Computed values

When LiLa3Y3Al3Se14 (space group No. 143) is calculated with evGW0, the calculated E_g is 3.8 eV.
We ran HSEsol on boron nitride (BN) (space group No. 187) and found that its calculated E_g is 5.7 eV. As measured, it has an optical gap of 6.04 eV (deep-UV cryogenic micro-photoluminescence of the exciton).
We ran hybrid DFT (HSE06) on BiIn2Te4 (space group No. 87) and found that its calculated E_g is 0.9 eV.
When hafnium pyroarsenate (HfAs2O7) (space group No. 176) is calculated with hybrid DFT (HSE06), the calculated E_g is 6.2 eV.
We ran DFT (r2SCAN) on LuIrSi3 (space group No. 107) and found that its calculated E_g is 0.0 eV.
When Hg4As3P5 (space group No. 1) is calculated with hybrid DFT (HSE06), the calculated E_g is 0.9 eV.
When Cs2CdBeAu2Te4 (space group No. 21) is calculated with r2SCANh, the calculated E_g is 2.6 eV.
We ran hybrid DFT (HSE06) on LiAlTe2 (space group I-42d) and found that its calculated E_g is 3.1 eV.
We ran r2SCAN+rVV10 on K2Cd2Te3 (space group No. 15) and found that its calculated E_g is 1.7 eV. When K2Cd2Te3 (P21/c) is measured, the band gap is 1.93 eV (optical).
When Ni4Be3Ga (space group Im-3m) is calculated with DFT-PBEsol, the calculated E_g is 0.0 eV.
When olivine-type beryllium aluminate is calculated with DD-r2SCANH, the calculated E_g is 10.4 eV. Experimentally, it has a band gap of 9.0 eV (approximate value).
We ran hybrid DFT (HSE06) on SmBiO3 (space group No. 148) (remark: 4f levels left out) and found that its calculated E_g is 4.2 eV.
When GeSi8As7 (space group No. 10) is calculated with hybrid DFT (HSE06), the calculated E_g is 1.9 eV.
We ran DFT (r2SCAN) on Zr2MoTc3 (space group No. 194) and found that its calculated E_g is 0.0 eV.
We ran an optimally tuned hybrid with spin-orbit coupling on orthorhombic-I zirconia (space group No. 61) and found that its calculated E_g is 5.9 eV. In experiments on ZrO2 (P21/c), the band gap is 5.5 eV.
We ran DFT (r2SCAN) on Gd2MnN2 (space group No. 139) and found that its calculated E_g is 0.0 eV.
We ran hybrid DFT (HSE06) on KGeSb (space group P63mc) and found that its calculated E_g is 0.8 eV.
When TiSn5O12 (space group No. 113) is calculated with hybrid DFT (HSE06), the calculated E_g is 3.0 eV.
When Al7BN8 (space group No. 156) is calculated with an optimally tuned hybrid, the calculated E_g is 6.0 eV.
We ran hybrid DFT (HSE06) on Ca2Se7O16 (space group No. 1) and found that its calculated E_g is 4.7 eV.
When magnesium aluminate (MgAl2O4) (space group No. 148) is calculated with hybrid DFT (HSE06), the calculated E_g is 6.0 eV.
We ran DFT (r2SCAN) on NdCrB4 (space group Pbam) (remark: 4f levels left out) and found that its calculated E_g is 0.0 eV.
When LaBiTh2O4 (space group P4/mmm) is calculated with hybrid DFT (HSE06), the calculated E_g is 0.8 eV.
We ran hybrid DFT (HSE06) on TlBa2NbO6 (space group R-3) and found that its calculated E_g is 3.7 eV.
When LiAu4 (space group No. 87) is calculated with DFT-PBEsol, the calculated E_g is 0.0 eV.
When N2O (space group Pnma) is calculated with hybrid DFT (HSE06), the calculated E_g is 7.6 eV.
We ran hybrid DFT (HSE06) on Ca4MgAl10C10 (space group P3m1) and found that its calculated E_g is 1.3 eV.
When BaCa2Cd6P6 (space group No. 162) is calculated with hybrid DFT (HSE06), the calculated E_g is 1.5 eV.
When sodium tantalate (NaTaO3) (space group No. 161) is calculated with DD-r2SCANH with spin-orbit coupling, the calculated E_g is 5.1 eV. Experimentally, NaTaO3 (orthorhombic, Pnma) has a band gap of 4.1 eV (direct).
We ran r2SCANh on Li5BaYCdBi2Sb2 (space group No. 156) and found that its calculated E_g is 0.8 eV.
We ran DFT-PBEsol on NiGa2 (space group No. 225) and found that its calculated E_g is 0.0 eV.
When YIrS3 (space group Pnma) is calculated with DFT (r2SCAN), the calculated E_g is 0.8 eV.